DFT results

Compound & Symmetry & Case & Functional & Remark & Volume [Å³ per atom] & observed \\
\hline
Al2SeS & P3m1 & - & HSE06+D3 & - & 23.7 & - \\
ZrCu₂Ni₂Ga & Imm2 & +1% biaxial strain in the (001) plane & PET-OMat-S (machine-learned potential) & - & 13.6 & - \\
ZrNbZn₆ & P4/mmm & - & PET-OMat-S (machine-learned potential) & - & 16.1 & - \\
Ta₂V₄C₃ & P3m1 & - & r2SCAN+SOC & - & 11.8 & - \\
BaMgTiSe4 & P4/nbm & - & PET-OMAD-S+D3(BJ) (machine-learned potential) & - & 28.5 & - \\
In₃AsSb₂ & P3m1 & - & PBEsol & - & 32.5 & - \\
CsAlSeS & Ama2 & -0.5% uniaxial strain along [001] & PBEsol & - & 34.9 & - \\
BaHfN₂ & I-42d & - & SOGGA & - & 18.4 & - \\
TaMo₃ & P4/nmm & - & rSCAN & - & 16.2 & - \\
NbMo₅Ir₂ & P-4m2 & - & MACE-MPA-0 (machine-learned potential) & - & 15.6 & - \\
CdMg2S3 & P3m1 & - & PBEsol & - & 23.3 & - \\
Ta₂Sn & P6₃/mmc & - & HSE06 & - & 18.8 & - \\
orthorhombic SiS2 & Ibam & -1.5% uniaxial strain along [100] & rVV10 & - & 24.3 & unstrained SiS2 (Ibam): volume = 24.65 Å³/atom (diffraction) \\
ZrSiC₂ & P3m1 & - & PET-OMat-S+D3(BJ) (machine-learned potential) & - & 13.3 & - \\
Sn₃PbSi₂ & Imm2 & - & r2SCAN+rVV10 & - & 30.3 & - \\
3R-niobium disulfide & - & - & HSE06+D3(BJ) & - & 18.1 & - \\
HfZrPtSe6 & P3m1 & -0.5% biaxial strain in the (0001) plane & optPBE-vdW & - & 25.2 & - \\
HfAu₂Zn & Fm-3m & - & LDA & - & 16.5 & - \\
Ga3AlN3As & R3m & - & r2SCAN & - & 13.6 & - \\
Lu₃GaN & Pm-3m & - & vdW-DF2 & - & 20.7 & - \\
AgCdGaTe3 & P1 & - & PBEsol & doubtful: it relaxed to a cell whose proportions differ from the given one's by over 8% & 31.3 & - \\
Hf₂InN & R-3m & - & MACE-MPA-0 (machine-learned potential) & - & 16.8 & - \\
Al₂NP & Cm & -3% uniaxial strain along [100] & PET-OMAD-S (machine-learned potential) & - & 14.4 & - \\
MgCd3O4 & P-43m & - & MACE-MPA-0 (machine-learned potential) & - & 15.7 & - \\